Calculated properties

formula  symmetry  system  functional  result  experimental value
triclinic ruthenium tetraphosphide  -  -  HSE06  cell parameter a 4.705 Å; unit-cell edge length b 7.139 Å; cell parameter along the c axis 7.507 Å; volumetric mass density 4.861 g/cm³; mean nearest-neighbour (NN) spacing 2.203 Å; average distance between P and its 4 nearest neighbours 2.268 Å  a = 4.713 Å (diffraction, on the paper's own axes), density = 4.84 g/cm³ (h (triclinic), 298 K, X-ray density)
Al<sub>4</sub>NP<sub>2</sub>Sb  P-4m2, #115  -0.8% biaxial strain parallel to (110)  HSE06  cell parameter a 3.819 Å; cell parameter along the c axis 10.32 Å; volumetric mass density 3.371 g/cm³; mean nearest-neighbour (NN) spacing 2.258 Å; smallest first-neighbour distance of phosphorus 2.343 Å; first-shell P bond distance (max.) 2.349 Å  -
sodium yttrium oxide  P6<sub>3</sub>/mmc, #194  under uniaxial strain of +1% in the [11-20] direction  r²SCAN  cell parameter a 3.393 Å; cell parameter along the c axis 11.24 Å; volumetric mass density 4.237 g/cm³; mean nearest-neighbour (NN) spacing 2.344 Å; smallest first-neighbour distance of oxygen 2.280 Å; first-shell O bond distance (max.) 2.572 Å  -
SrAuCuSi2  I-4m2  -  r²SCAN  cell parameter a 4.283 Å; cell parameter along the c axis 10.12 Å; volumetric mass density 7.232 g/cm³; mean nearest-neighbour (NN) spacing 2.622 Å; smallest first-neighbour distance of strontium 3.259 Å; first-shell Sr bond distance (max.) 3.315 Å  -
Sn<sub>3</sub>TaS<sub>5</sub>Se<sub>3</sub>  Pm, #6  -  r2SCAN+rVV10  cell parameter a 6.038 Å; unit-cell edge length b 3.647 Å; cell parameter along the c axis 13.07 Å; volumetric mass density 5.391 g/cm³; mean nearest-neighbour (NN) spacing 2.549 Å; cell angle beta (conventional cell) 90.67 deg  -
BiIn<sub>2</sub>Ni<sub>4</sub>Ti<sub>4</sub>Sb  I-4, #82  -1.5% biaxial strain parallel to (001)  HSE06  cell parameter a 5.824 Å; cell parameter along the c axis 11.99 Å; volumetric mass density 8.056 g/cm³; mean nearest-neighbour (NN) spacing 2.521 Å; smallest first-neighbour distance of titanium 2.492 Å; first-shell Ti bond distance (max.) 3.072 Å  -
PdTiGe  P-62m, #189  -  r²SCAN  cell parameter a 6.593 Å; cell parameter along the c axis 3.716 Å; volumetric mass density 8.080 g/cm³; mean nearest-neighbour (NN) spacing 2.562 Å  a = 6.603, c = 3.7 Å (X-ray diffraction)
SnSr<sub>4</sub>P  P4/mmm, #123  -  r²SCAN  cell parameter a 5.392 Å; cell parameter along the c axis 7.644 Å; volumetric mass density 3.736 g/cm³; mean nearest-neighbour (NN) spacing 3.263 Å  -
Zn<sub>4</sub>MgTe<sub>2</sub>Se<sub>3</sub>  P1, #1  -  PBEsol  cell parameter a 5.880 Å; unit-cell edge length b 7.168 Å; cell parameter along the c axis 7.187 Å; volumetric mass density 5.108 g/cm³; mean nearest-neighbour (NN) spacing 2.496 Å  -
GaIn<sub>4</sub>P<sub>4</sub>As  I-4m2, #119  under an applied pressure of 0.5 GPa  HSE06  cell parameter a 4.122 Å; cell parameter along the c axis 29.33 Å; volumetric mass density 4.850 g/cm³; mean nearest-neighbour (NN) spacing 2.512 Å; smallest first-neighbour distance of indium 2.543 Å; first-shell In bond distance (max.) 2.602 Å  -
In<sub>3</sub>Se<sub>2</sub>S<sub>2</sub>  C2/m, #12  -1.5% biaxial strain parallel to (001)  r²SCAN  cell parameter a 12.72 Å; unit-cell edge length b 3.828 Å; cell parameter along the c axis 6.841 Å; volumetric mass density 5.708 g/cm³; mean nearest-neighbour (NN) spacing 2.692 Å; smallest first-neighbour distance of indium 2.688 Å  -
AlNaPH  P6<sub>3</sub>mc, #186  under an applied pressure of 7.5 GPa  r²SCAN  cell parameter a 3.762 Å; cell parameter along the c axis 9.813 Å; volumetric mass density 2.263 g/cm³; mean nearest-neighbour (NN) spacing 1.958 Å; smallest first-neighbour distance of phosphorus 2.307 Å; first-shell P bond distance (max.) 2.307 Å  -